First-principles data

trigonal Al$_2$CaGe$_2$ (P$\bar{3}$m1) | r²SCAN+rVV10 | mean atomic volume: 21.3 A^3/atom; vs experimental value: volume 21.68 Å³/atom (293 K, diffraction)
Ag2SbOF5 (Imm2) | AM05 | mean atomic volume: 19.6 A^3/atom
tetragonal ZnAu$_2$Cl$_4$ (I$\bar{4}$2m) | SCAN+rVV10 | mean atomic volume: 24.8 A^3/atom
chalcopyrite copper indium disulfide (I$\bar{4}$2d) | r²SCAN-L | mean atomic volume: 21.4 A^3/atom; vs experimental value: volume 21.20 Å³/atom (diffraction)
trigonal HgLiCsF$_6$ (P312) | PET-MAD-S 1.6 (machine-learned potential) | mean atomic volume: 18.6 A^3/atom
trigonal NbTaHfC$_3$ (P3m1) | r²SCAN | mean atomic volume: 11.6 A^3/atom
triclinic CaGe$_2$O$_5$, under biaxial strain of +2% in the (100) plane | rigid-ion Morse (force field) | mean atomic volume: 12.2 A^3/atom; vs experimental value: unstrained CaGe2O5 (P-1): volume 11.35 Å³/atom (diffraction)
CoPt4 (I4/mmm) | EAM (force field) | mean atomic volume: 14.2 A^3/atom
trigonal B$_2$Al$_4$AsSb$_5$ (P3m1) | PET-OMAD-S (machine-learned potential) | mean atomic volume: 24.2 A^3/atom
LiCuIn2TeSe3 (Cm) | HSE06 | mean atomic volume: 26.9 A^3/atom
monoclinic elemental chlorine (P2$_1$/c), at p = 1.5 GPa | HSE06+D3 | mean atomic volume: 26.6 A^3/atom; vs experimental value: Cl (Cmce) at ambient pressure: volume 29.12 Å³/atom (160 K, diffraction)
zinc telluride, under biaxial strain of -1% in the (001) plane | r²SCAN | mean atomic volume: 28.3 A^3/atom; vs experimental value: unstrained ZnTe (F-43m): volume 28.22 Å³/atom (diffraction)
half-Heusler MgPtSb (F-43m), -0.5% biaxial strain in the (110) plane | LAK | mean atomic volume: 21.2 A^3/atom
trigonal mercury(II) selenide (P3$_2$21), -2.25% [1$\bar{1}$00] uniaxial strain | HSE06 | mean atomic volume: 29.1 A^3/atom; vs experimental value: unstrained HgSe (F-43m): volume 27.98 Å³/atom (diffraction)
tetragonal GaInZnS$_4$ (I$\bar{4}$) | HSE06 | mean atomic volume: 22.7 A^3/atom
monoclinic gallium monoselenide (C2/m) | rVV10 | mean atomic volume: 25.6 A^3/atom; vs experimental value: GaSe (P63/mmc): volume 24.13 Å³/atom (diffraction)
hexagonal GaZn$_2$Ru (P6$_3$/mmc) | HSE06 | mean atomic volume: 15.4 A^3/atom
tetragonal Cd$_2$Sr$_2$SiGe (P4mm) | optPBE-vdW | mean atomic volume: 26.7 A^3/atom
cubic CoGeSi (F$\bar{4}$3m) | r²SCAN | mean atomic volume: 13.5 A^3/atom
Nb3RuMo4 (P4/mmm) | r²SCAN | mean atomic volume: 16.2 A^3/atom
monoclinic Mg$_5$S$_3$Se$_2$ (Cm), under biaxial strain of +1.2% in the (001) plane | LDA | mean atomic volume: 23.4 A^3/atom
tetragonal cadmium diphosphide (I4$_1$22) | SOGGA | mean atomic volume: 21.3 A^3/atom; vs experimental value: CdP2 (Pna21): volume 23.07 Å³/atom (diffraction)
orthorhombic elemental nitrogen (C222$_1$), at p = 1 GPa | MACE-MPA-0+D3(BJ) (machine-learned potential) | mean atomic volume: 20.3 A^3/atom
ScAgNiSn (F-43m) | MS2 | mean atomic volume: 16.9 A^3/atom
tetragonal CuPdScGe$_2$ (I$\bar{4}$m2) | HSE03 | mean atomic volume: 16.5 A^3/atom
orthorhombic Zn$_3$BeSeTe$_3$ (Pmm2) | r²SCAN+D3(BJ) | mean atomic volume: 25.0 A^3/atom
rhombohedral silver indium ditelluride (R3m) | r²SCAN | mean atomic volume: 34.3 A^3/atom; vs experimental value: AgInTe2 (I-42d): volume 33.02 Å³/atom (diffraction)
cubic elemental iron (Fm$\bar{3}$m) | PBEsol (remark: doubtful) | mean atomic volume: 9.9 A^3/atom; vs experimental value: volume 11.58 Å³/atom (diffraction)
tetragonal HfSn$_2$O$_4$ (P4$_2$/mbc) | HSE06 | mean atomic volume: 17.3 A^3/atom
rhombohedral perovskite lanthanum gallium oxide, at p = 15 GPa | PET-OMat-S (machine-learned potential) | mean atomic volume: 11.3 A^3/atom; vs experimental value: LaGaO3 (R-3c) at ambient pressure: volume 11.91 Å³/atom (diffraction)
tetragonal Sn$_2$Ag$_2$Ba (I4/mmm), under biaxial strain of -1.5% in the (100) plane | HSE06 | mean atomic volume: 26.7 A^3/atom; vs experimental value: unstrained Sn2Ag2Ba (I4/mmm): volume 26.26 Å³/atom (diffraction)
orthorhombic Sn$_2$GaPtBa (Fmm2) | HSE06 | mean atomic volume: 25.2 A^3/atom